Calculated properties

Cu4Ag2Al9 (C2/m); PET-MAD-S 1.6 (machine-learned potential); elastic Debye temperature: 364.3 K
Mo3TaC2N2 (R-3m); PBEsol; density of states within about 0.2 eV of the Fermi level: 0.539 states/eV per atom
TaHf2C2 (R-3m); MACE-MPA-0 (machine-learned potential); volume: 14.2 Å³/atom
MgGa (C2/m); r2SCAN; density of states within about 0.2 eV of the Fermi level: 0.341 states/eV per atom; mean Fermi velocity: 11.29 10⁵ m/s
CrTiNbN3 (P3m1), +1.5% biaxial strain in the (10-10) plane; PBEsol; volume: 9.6 Å³/atom
ordered MgP0.5Sb1.5 (Cmc2_1); GAM; formation energy: 0.27 eV/atom
Be4ZnSe5 (I-4m2); PET-OMat-S+D3(BJ) (machine-learned potential) (remark: without LO-TO splitting); highest zone-center phonon: 600 cm-1
TaVNi12In2 (I4/mmm); r2SCAN; density of states within about 0.4 eV of the Fermi level: 0.543 states/eV per atom
Fe2Co3Ge (P-3m1); WC; density of states within about 0.2 eV of the Fermi level: 0.853 states/eV per atom; spin polarisation near the Fermi level: -58.44 %; largest spin moment on one atom: 2.761 μB
Mn2Co5Pt (P4mm); PBEsol; density of states within about 0.2 eV of the Fermi level: 1.078 states/eV per atom; spin polarisation near the Fermi level: -21.09 %; largest spin moment on one atom: 3.281 μB
Hf3Te2Se (R32); PBEsol (remark: without LO-TO splitting); highest zone-center phonon: 204 cm-1
LiAs3O8 (C2/m), +3% biaxial strain in the (001) plane, other dimensions held; GW (G0W0@HSE06); calculated band gap: 4.11 eV
Ca3MgGe6 (Pm); rSCAN (remark: doubtful: it includes the strain energy of another functional's geometry); formation energy: -0.27 eV/atom
SrHOCl (P6_3mc), +2.25% biaxial strain in the (11-20) plane; MACE-MPA-0 (machine-learned potential); volume: 19.9 Å³/atom
C22H14N2 (P2_1/c); HSE06+D3; electron effective mass: 1.49 m_e
ordered Bi2Se0.5Te2.5 (Imm2); PBEsol; volume: 31.5 Å³/atom
Mo3Al2C (P4132), +0.8% uniaxial strain along [111]; r2SCAN; density of states within about 0.4 eV of the Fermi level: 0.630 states/eV per atom; energy relative to the unstrained cell: 0.647 meV/atom; uniaxial stress, positive in tension: 2.368 GPa
Zr2Sn (P63/mmc); PET-MAD-S 1.6 (machine-learned potential); volume: 22.1 Å³/atom
Cd3STe2 (P1); LDA (remark: doubtful: it includes the strain energy of another functional's geometry); formation energy: -0.34 eV/atom
Ba2PbTe3 (P-3m1), +1% biaxial strain in the (0001) plane; PBEsol; hole mass (harmonic mean over directions): 0.484 m_e; energy relative to the unstrained cell: 1.007 meV/atom; mean in-plane stress, positive in tension: 0.431 GPa
Mn2O3 (Ia-3); MACE-MPA-0 (machine-learned potential); volume: 11.2 Å³/atom [measured: volume = 10.45 Å³/atom (diffraction)]
DyNi2Pb (Fm-3m); r2SCAN; calculated band gap: 0.00 eV
ordered Hf1.5Ti0.5CrSi2 (Amm2), +2% uniaxial strain along [100]; HSE06; calculated band gap: 0.00 eV
iron monoboride (P-6m2), +1.5% uniaxial strain along [1-100]; WC; density of states within about 0.2 eV of the Fermi level: 0.458 states/eV per atom; mean Fermi velocity: 3.541 10⁵ m/s
Ba2Ga2O5 (Imma); HSE06; calculated band gap: 2.75 eV
Ga2B6N5P3 (P3m1); PBEsol (remark: doubtful: the gap is so narrow that the bands may be inverted); electron effective mass: 0.40 m_e
MoSn2S4Se2 (C2/m); LDA; density of states within about 0.2 eV of the Fermi level: 0.584 states/eV per atom
WPdSi (Pnma); MACE-MPA-0 (machine-learned potential) (remark: doubtful: it relaxed to a cell whose proportions differ from the given one's by over 8%); formation energy: -0.27 eV/atom
SiClF3 (Cmc21), at 3 GPa; r2SCAN+D3(BJ) (remark: doubtful); hole mass (harmonic mean over directions): 2.962 m_e
Y4Zn3Ga (R-3m); PBEsol; formation energy: -0.44 eV/atom
BYNO (Fm-3m), +0.8% biaxial strain in the (001) plane; r2SCAN; lowest optical phonon at the zone centre (negative if imaginary): -78.90 cm⁻¹
Ti5Cr3C2N2 (C2), on the lattice of Ti5Mo3C2N2; PBEsol; calculated band gap: 0.00 eV